Simulation summary

* orthorhombic OsB₂ in Pmmn: r2SCAN+rVV10 formation energy -0.2 eV/atom
* GeSi₃₁ in I4̄3m: DFT (r2SCAN) magnetic moment 0.0 Bohr magnetons per atom
* hexagonal ReB₂, (213̄0) slab: r2SCAN+rVV10 surface formation energy 4.1 J/m2
* ScAu2In in Fm-3m, (110) surface: DFT-PBEsol surface formation energy 1.1 J/m2
* ThMg₂Ge₂ in P4/mmm: DFT (r2SCAN) average volume per atom 21 A^3/atom
* Ga₂₇SiAs₂₆ in F4̄3m: DFT (r2SCAN) magnetic moment 0.0 Bohr magnetons per atom
* β-Ga2O3 in C2/m, N on O's site: the study of a defect (r2SCAN, against HSE06's band edges) energy of formation of the defect with the Fermi energy at the gap centre, in the growth limit that favours it 2.50 eV
* ScAuAl in P6̄2c, (101̄2) slab: DFT (r2SCAN) surface formation energy 1.5 J/m2
* Cu₂₆Sb in Fm3̄m: DFT (r2SCAN) compression modulus 154 GPa
* L21 Cu₂ZrAl, (311) slab: r2SCAN+rVV10 electron work function 4.0 eV
* B2 ScAu: DFT (r2SCAN) average volume per atom 19 A^3/atom; vs measured: volume = 19.14 Å³/atom (diffraction)
* CuMg₂₆O₂₇ in I4/mmm: DFT (r2SCAN) average volume per atom 9 A^3/atom
* LiSc2Re in Fm-3m, (111) surface, another cut: DFT (r2SCAN) surface formation energy 1.3 J/m2
* ThCr2Si2-type SrCo₂Si₂: r2SCAN+rVV10 formation energy -0.5 eV/atom
* LiSn3 in I4/mmm, (213) surface: r2SCAN+rVV10 (remark: perhaps lowered by a distortion) surface formation energy 0.5 J/m2
* Ca₁₅CoS₁₆ in I4/mmm: DFT (r2SCAN) average sound velocity vm 4.40 km/s, maximum speed of sound in any direction 7.16 km/s, slowest speed of sound in any crystal direction 3.65 km/s, acoustic impedance Z (polycrystal) 18.0 MRayl, Cahill's glass limit of the phonon thermal conductivity at room temperature 0.89 W m-1 K-1